BiKF₆ (Ia3̄, No. 206) by DFT (PBE) → unit cell dimension a 10.66 Å; vs observed: a = 10.34 Å (diffraction)
LiBaP (P31m), C substituting for P (next to 3 Ba and 6 Li), 1 in 9 by DFT (PBEsol) → unit cell dimension a 7.446 Å, lattice constant c 4.570 Å, average distance from the dopant site to its 9 nearest neighbors 3.037 Å, volume change per atom -1.766 %
TaS₂, two-dimensional (2D) nanosheet by r2SCAN meta-GGA → unit cell dimension a 3.387 Å, thickness d from the bottommost to the topmost atom 3.023 Å
V3C2F (P-4m2), Sn substituting for V (4-fold site), 8.33% Sn by DFT (PBE) → unit cell dimension a 2.796 Å, lattice constant c 8.370 Å, average distance from the dopant site to its 4 nearest neighbors 2.404 Å, volume change per atom 4.965 %
Ca2N (R-3m) by DFT (PBE) → unit cell dimension a 3.609 Å, lattice constant c 19.25 Å, density 2.160 g/cm3, avg. NN distance rNN 2.432 Å, shortest nearest-neighbor distance 2.432 Å; vs observed: a = 3.624, c = 19.1 Å (powder diffraction)
Bi₂Se (P3̄m1, No. 164) by DFT (PBEsol) → unit cell dimension a 4.179 Å, lattice constant c 23.89 Å
Mo3WS8 (Imm2), Cr substituting for Mo (site 2 of 2), 1 in 6 by rVV10 → unit cell dimension a 3.201 Å, lattice constant b 24.81 Å, lattice constant c 5.545 Å, average distance from the dopant site to its 6 nearest neighbors 2.357 Å, volume change per atom -1.104 %
MoAs₂ (C2/m, No. 12), Ta atom occupying a Mo lattice site (TaMo), 8.33% Ta by DFT (PBEsol) → unit cell dimension a 9.072 Å, lattice constant b 3.290 Å, lattice constant c 7.689 Å, average distance from the dopant site to its 11 nearest neighbors 2.803 Å, volume change per atom 0.605 %
Mo₄TaSc (F4̄3m, No. 216), W atom occupying a Ta lattice site (WTa), 1 in 4 by DFT (PBE) → unit cell dimension a 7.487 Å, average distance from the dopant site to its 16 nearest neighbors 3.129 Å, volume change per atom -0.587 %
TaTiSi₄ (P2₁/m, No. 11) by DFT (PBEsol) → unit cell dimension a 7.027 Å, lattice constant b 3.575 Å, lattice constant c 7.057 Å, conventional unit-cell parameter β 104.6 °
HfSSe (P3m1, No. 156), Ga atom occupying a Hf lattice site (GaHf), under +1% of biaxial strain in the (0001) plane, 11.1% Ga by PBE+D3(BJ) → unit cell dimension a 3.692 Å, lattice constant c 5.840 Å, average distance from the dopant site to its 6 nearest neighbors 2.580 Å, volume change per atom -1.028 %
Ge₃Si₆C (Cm, No. 8) by DFT (PBEsol) → unit cell dimension a 12.47 Å, lattice constant b 3.752 Å, lattice constant c 9.226 Å
MoWS₂Se₂ (P3m1, No. 156), Sc atom occupying a W lattice site (ScW), 1 in 4 by r2SCAN+D3(BJ) → unit cell dimension a 3.285 Å, lattice constant c 12.55 Å, average distance from the dopant site to its 6 nearest neighbors 2.548 Å, volume change per atom 2.273 %
SnFeCu₂S₄ (Fmm2, No. 42), Bi atom occupying a Sn lattice site (BiSn), 1 in 4 by DFT (PBEsol) → unit cell dimension a 7.689 Å, lattice constant b 7.661 Å, lattice constant c 10.54 Å, average distance from the dopant site to its 4 nearest neighbors 2.653 Å, volume change per atom 1.372 %
AgNa₄Cl₅ (C2/m, No. 12), Te atom occupying a Cl lattice site (TeCl) (site 3 of 3), 1 in 15 by r2SCAN meta-GGA → unit cell dimension a 6.818 Å, lattice constant b 19.98 Å, lattice constant c 4.011 Å, average distance from the dopant site to its 6 nearest neighbors 2.929 Å, volume change per atom 2.812 %
rock-salt NaBr (Fm-3m) by DFT (PBEsol) → unit cell dimension a 5.916 Å, density 3.301 g/cm3, avg. NN distance rNN 2.958 Å, shortest nearest-neighbor distance 2.958 Å; vs observed: a = 5.94 Å (NaCl structure, x-ray diffraction), density = 3.2 g/cm³ (single crystal, 293 K)
Hf3TiO8 (P-43m) by DFT (PBEsol) → unit cell dimension a 5.030 Å
Sn₂TiS₆, two-dimensional (2D) nanosheet by DFT (PBEsol) → unit cell dimension a 3.552 Å, lattice constant b 18.69 Å, avg. NN distance rNN 2.490 Å, thickness d from the bottommost to the topmost atom 2.959 Å, average distance from Sn to its 6 nearest neighbors 2.554 Å
SiGe₂C (P4̄m2, No. 115) by DFT (PBEsol) → unit cell dimension a 3.566 Å, lattice constant c 5.161 Å, density 4.691 g/cm3, avg. NN distance rNN 2.146 Å, average distance from Ge to its 2 nearest neighbors 2.085 Å, average distance from Si to its 2 nearest neighbors 2.329 Å
MoSnS₄ (Cm, No. 8) by PBE+D3(BJ) → unit cell dimension a 11.44 Å, lattice constant b 3.354 Å, lattice constant c 6.241 Å, density 4.836 g/cm3, avg. NN distance rNN 2.439 Å, conventional unit-cell parameter β 100.4 °
Ca₄AsSbO (I4mm, No. 107) by DFT (PBEsol) → unit cell dimension a 4.556 Å, lattice constant c 15.97 Å, density 3.738 g/cm3, avg. NN distance rNN 2.600 Å, shortest nearest-neighbor distance 2.286 Å
Pb₂F₂ClBr (P4mm, No. 99) by DFT (PBE) → unit cell dimension a 4.158 Å, lattice constant c 7.789 Å
HfZr2TiO8 (Fmm2) by r2SCAN meta-GGA → unit cell dimension a 7.114 Å, lattice constant b 7.117 Å, lattice constant c 10.40 Å
SnSi₃Ge₄ (Amm2, No. 38) by DFT (PBE) → unit cell dimension a 4.065 Å, lattice constant b 8.148 Å, lattice constant c 11.54 Å, density 4.289 g/cm3, avg. NN distance rNN 2.457 Å, average distance from Ge to its 4 nearest neighbors 2.496 Å
Mo₂W₃C₂P₃ (P3m1, No. 156), Ta atom occupying a Mo lattice site (TaMo) (site 2 of 2), 16.7% Ta by r2SCAN meta-GGA → unit cell dimension a 3.092 Å, lattice constant c 15.51 Å, average distance from the dopant site to its 6 nearest neighbors 2.374 Å, volume change per atom 0.617 %
Zr₂SSe₂Te (Pm, No. 6) by PBE+D3(BJ) → unit cell dimension a 6.215 Å, lattice constant b 3.727 Å, lattice constant c 6.476 Å, density 5.536 g/cm3, avg. NN distance rNN 2.647 Å, conventional unit-cell parameter β 90.63 °
SnO₂, slab model of the (001) surface, about 8 Å thick by DFT (PBEsol) → unit cell dimension a 6.747 Å, lattice constant b 6.747 Å, avg. NN distance rNN 2.009 Å, thickness d from the bottommost to the topmost atom 6.667 Å
fcc Ag, Li on a lattice site (LiAg), 1 in 27 by DFT (PBE) → unit cell dimension a 4.143 Å, average distance from the dopant site to its 12 nearest neighbors 2.907 Å, volume change per atom -0.502 %
AlIn₃P₄ (P4̄2m, No. 111), Se atom occupying a P lattice site (SeP), under -2.4% of biaxial strain in the (001) plane, 12.5% Se by DFT (PBEsol) → unit cell dimension a 5.655 Å, lattice constant c 6.018 Å, average distance from the dopant site to its 4 nearest neighbors 2.648 Å, volume change per atom 2.069 %
Al4HfZrC5 (R3m), Zn substituting for Al (site 1 of 4), 1 in 12 by DFT (PBEsol) → unit cell dimension a 3.320 Å, lattice constant c 40.98 Å, average distance from the dopant site to its 4 nearest neighbors 2.072 Å, volume change per atom 0.499 %
HgCu₂SiSe₄ (I4̄, No. 82) by DFT (PBE) → unit cell dimension a 5.730 Å, lattice constant c 11.47 Å
wolframite TaInO₄ by r2SCAN meta-GGA → unit cell dimension a 4.843 Å, lattice constant b 5.800 Å, lattice constant c 5.168 Å; vs observed: a = 4.826, b = 5.775, c = 5.155 Å (wolframite, powder XRD, on the paper's own axes)